First-principles data

TaWMo2N2 (space group #11), +3% [100] uniaxial strain by SevenNet-0 (machine-learned potential) => mean atomic volume 12.5 A^3/atom
TiMo2NiGe8 (space group #6), ε_biax = -3% in the (010) plane by SevenNet-l3i5 (machine-learned potential) => E(ε) − E(0) 10.14 meV per atom, mean in-plane stress (negative in compression) -3.229 GPa
Ba2ZrTiO6 (space group #123), ε_biax = +1.2% in the (001) plane by rigid-ion Morse (force field) => mean atomic volume 14.0 A^3/atom
InScAl2N4 (space group P3m1), +1% biaxial strain in the (10-10) plane by SevenNet-l3i5 (machine-learned potential) => E(ε) − E(0) 2.141 meV per atom, mean in-plane stress (negative in compression) 2.639 GPa
monoclinic WO3 (space group P21/c), +1.5% biaxial strain in the (001) plane by DFT (PBE) => unit-cell parameter a 7.858 Å, length of lattice vector b 7.666 Å, unit-cell edge length c 7.686 Å, density 6.652 g/cc, average nearest-neighbor distance 1.811 Å, shortest center-to-vertex distance in the O coordination polyhedron 1.793 Å [measured: WO3 (monoclinic, P21/c): a = 7.297, b = 7.528, c = 7.68 Å (powder, P21/n setting, XRD Rietveld refinement, on the paper's own axes); unstrained WO3 (P21/c): density = 7.16 g/cm³ (crystalline, approximate)]
Nb4InC3 (space group #194), +1.6% [0001] uniaxial strain by DFT (PBEsol) => density of electronic states g(E) within roughly 0.4 eV on either side of the Fermi level 0.269 states/eV per atom, E(ε) − E(0) 3.292 meV per atom, σ (uniaxial, tension positive) 4.871 GPa
ZrSnSe4, isolated sheet, uniaxially strained in-plane by +2.4%, normal to a shortest lattice vector by DFT (PBE) => density of electronic states g(E) within roughly 0.2 eV on either side of the Fermi level 0.199 states/eV per atom, E(ε) − E(0) 2.711 meV per atom, uniaxial stress (tension positive) 0.914 N/m
Mg2GeSiO6 (space group R3) by mBJ (remark: doubtful) => harmonic mean of the directional hole effective masses 2.721 m_0